Simulation summary

Ag5NiSn2 (Pmm2)
functional: DFT-LDA
lattice constant a: 4.566 Å
lattice constant b: 5.714 Å
lattice constant c: 5.099 Å
density: 10.43 g/cm³
mean distance to the nearest neighbour: 2.771 Å
shortest distance from Ni to its first shell of neighbours: 2.684 Å

PbSi₂C₂Sn (P3m1)
functional: DFT (PBEsol)
density of states within about 0.2 eV of the Fermi level: 0.291 states/eV per atom

NaLi₂CuO₂ (I4mm), (001) plane strained biaxially by +1.5%
functional: DFT (PBEsol)
energy relative to the unstrained cell: 1.069 meV/atom
mean in-plane stress, positive in tension: 1.247 GPa

ScAlNb₂O₈ (C222)
functional: DFT (PBEsol)
remark: doubtful
electron effective mass: 0.48 electron masses

Ga₂Al₂GeO₈ (C2/m), pressurized to 3 GPa
functional: PW91
theoretical band gap: 3.22 eV

CeIr₃ (R3̄m)
functional: DFT (PBEsol)
formation energy: -0.55 eV per atom

Fe₆Ga₂C (P4/mmm), (100) plane strained biaxially by -1.2%
functional: DFT (PBEsol)
lattice constant c: 6.912 Å
density: 8.297 g/cm³
mean distance to the nearest neighbour: 2.149 Å
shortest distance from Ga to its first shell of neighbours: 2.528 Å
longest distance from Ga to its first shell of neighbours: 2.659 Å
strain normal to the (100) plane: 0.913 %

GeSi₂C₂Sn (Cm), -2% uniaxial deformation along [001]
functional: SCAN
density of states within about 0.2 eV of the Fermi level: 0.064 states/eV per atom

MgH2 (Fm-3m)
functional: PET-OMat-S (machine-learned potential)
volume: 8.8 Å³ per atom
experiment: MgH2 (P42/mnm): volume 10.27 Å³/atom (diffraction)

KScPb₂S₆ (Amm2)
functional: MACE-MPA-0 (machine-learned potential)
remark: without LO-TO splitting
highest zone-center phonon: 450 cm⁻¹

ZrSiTe (P4/nmm), -3% uniaxial strain along [110], other dimensions held
functional: PET-OMAD-S+D3(BJ) (machine-learned potential)
remark: without LO-TO splitting
highest zone-center phonon: 350 cm⁻¹

HfSnPtSe₆ (P3m1), +2% uniaxial deformation along [11̄00]
functional: DFT-LDA
energy relative to the unstrained cell: 2.952 meV/atom
uniaxial stress, positive in tension: 2.115 GPa

SnS (Pnma), -2.4% biaxial strain in the (010) plane, other dimensions held
functional: SevenNet-0 (machine-learned potential)
energy relative to the unstrained cell: 4.575 meV/atom
mean in-plane stress, positive in tension: -1.338 GPa

PdNiSi₂ (Pmn2₁)
functional: DFT-LDA
density of states within about 0.2 eV of the Fermi level: 0.292 states/eV per atom

Hf₅ZrCN₅ (Cm)
functional: r2SCAN meta-GGA
lattice constant a: 16.75 Å
lattice constant b: 3.220 Å
lattice constant c: 5.585 Å
density: 12.46 g/cm³
mean distance to the nearest neighbour: 2.252 Å
β of the conventional cell: 109.5 °

stannite-type Cu₂CdSnSe₄
functional: PET-OMat-S (machine-learned potential)
formation energy: -0.37 eV per atom

GaSc₅N₆ (Amm2)
functional: LAK
hole mass (harmonic mean over directions): 0.403 m_e

TlGaSeTe (P4/mbm)
functional: AM05
electron effective mass: 0.41 electron masses

TaNi₃Cu₃Ga (Pmmm), pressurized to 4 GPa
functional: AM05
density of states within about 0.2 eV of the Fermi level: 0.917 states/eV per atom

GeSi₃O₈ (P2/m)
functional: GW (G0W0@PBE)
theoretical smallest direct gap: 6.724 eV

Li₆NiCl₈ (Fm3̄m)
functional: DFT (PBE)
density: 2.351 g/cm³
mean distance to the nearest neighbour: 2.501 Å
lattice constant a: 10.27 Å
mean distance from the Ni site to its 6 nearest neighbours: 2.423 Å
experiment: a = 10.235 Å (powder, X-ray diffraction)

MoCoSi (F4̄3m)
functional: DFT (PBE)
lowest optical phonon at the zone centre (negative if imaginary): 260.8 cm⁻¹

NiPt (Pm3̄m), pressurized to 1.5 GPa
functional: DFT (PBEsol)
density of states within about 0.2 eV of the Fermi level: 1.646 states/eV per atom
mean Fermi velocity: 3.220 10⁵ m/s

GeS, nanosheet
functional: HSE06@PBE
ionization energy: 5.52 eV

MnNiTe₂ (R3̄m)
functional: DFT (PBE)
remark: doubtful: it includes the strain energy of another functional's geometry
formation energy: 0.00 eV per atom

Sc₂GaN₃ (P3̄m1), (0001) plane strained biaxially by -0.5%
functional: DFT (PBEsol)
strain normal to the (0001) plane: 0.246 %

inverse perovskite Ba₃PbO
functional: DFT (PBEsol)
bulk modulus: 39 GPa

TbMnPt (Pmc2₁)
functional: DFT (PBE)
volume: 20.1 Å³ per atom

Ru2Ge3 (P-4c2)
functional: DFT-LDA
formation energy: -0.38 eV per atom

Li6Hf2O7 (C2/c), +3% biaxial strain in the (001) plane
functional: DFT (PBE)
remark: doubtful
hole mass (harmonic mean over directions): 1.496 m_e

In₂ClBr (Amm2)
functional: HSE06@PBE
theoretical smallest direct gap: 1.594 eV

GaAlP₂ (R3m)
functional: DFT-LDA
volume: 19.9 Å³ per atom